DFT results

When fcc Cs is calculated with DFT-PBE, the volume is 117.9 Å³ per atom. Experimentally, Cs (Im-3m) has a volume of 110.45 Å³/atom (5 K, diffraction).

We ran DFT-r2SCAN on a sheet of HfTiSe2Te2 (+1% biaxial strain in its plane) (remark: doubtful) and found that its work function is 5.03 eV.

We ran DFT-PBEsol on KCuNbN₂ (space group P-4m2, #115) (biaxially strained by -0.8% in the (100) plane) and found that its volume is 16.6 Å³ per atom.

When Ba₂BiSbO₆ (space group Fm-3m, #225) is calculated with DFT-PBE, the Poisson's ratio (Hill average) is 0.288, the longitudinal speed of sound in a polycrystal is 5.258 km/s, the transverse speed of sound in a polycrystal is 2.870 km/s and the elastic Debye temperature is 375.8 K.

We ran PET-OMat-S (machine-learned potential) on Ge3SiO8 (space group C2/m) and found that its volume is 9.3 Å³ per atom.

When BiFe3O6 (space group Cmcm) is calculated with PBE+U, the net magnetic moment is 0.50 μB per atom.

We ran DFT-r2SCAN on Sr2ZrRuO6 (space group I4/m) (on the lattice of Sr2HfZrO6) and found that its net magnetic moment is 0.20 μB per atom.

When Br₂Cl₃F₃ (space group Cm, #8) (uniaxial [010] strain of -1.2%) is calculated with PET-MAD-S 1.6+D3(BJ) (machine-learned potential), the energy relative to the unstrained cell is 0.181 meV/atom and the uniaxial stress, positive in tension is -0.233 GPa.

We ran r2SCAN+rVV10 on calcite (CaCO₃) and found that its hole mass (harmonic mean over directions) is 2.730 m_e.

We ran PET-MAD-S 1.6 (machine-learned potential) on Ba₂Zn₃As₂O₂ (space group I4/mmm, #139) (biaxially strained by +1.5% in the (100) plane) and found that its energy relative to the unstrained cell is 3.045 meV/atom and its mean in-plane stress, positive in tension is 1.665 GPa.

When Si2GeO6 (space group C222) is calculated with DFT-PBE, the mean electron effective mass is 0.54 electron masses.

When IrCu₂Al₃ (space group Fmm2, #42) is calculated with vdW-DF-C09, the volume is 13.8 Å³ per atom.